Simulation summary

1. ZnLaPS (space group R-3m), neutral point defect Va_Zn, 32-atom cell: r2SCAN (remark: doubtful: the moment doesn't fit the electron count, so bands are partly filled on this k-mesh) theoretical widest band gap in the vicinity of the Fermi level 0.789 eV, theoretical energy gap between occupied and unoccupied states 0.000 eV
2. ZnAl2Se4 (space group P-42m), neutral Al vacancy, 56-atom cell: PBEsol theoretical widest band gap in the vicinity of the Fermi level 0.603 eV, theoretical energy gap between occupied and unoccupied states 0.447 eV [observed: undoped ZnAl2Se4 (I-4): band gap = 3.52 eV (13 K, optical energy gap)]
3. Ba2Ca2SbBiS (space group I4mm), point defect Se_S, 1 in 5: HISS theoretical widest band gap in the vicinity of the Fermi level 1.226 eV, theoretical energy gap between occupied and unoccupied states 1.226 eV
4. ScMg2SbO6 (space group R3), neutral point defect Sc_i, 40-atom cell: LDA (remark: doubtful) theoretical widest band gap in the vicinity of the Fermi level 1.764 eV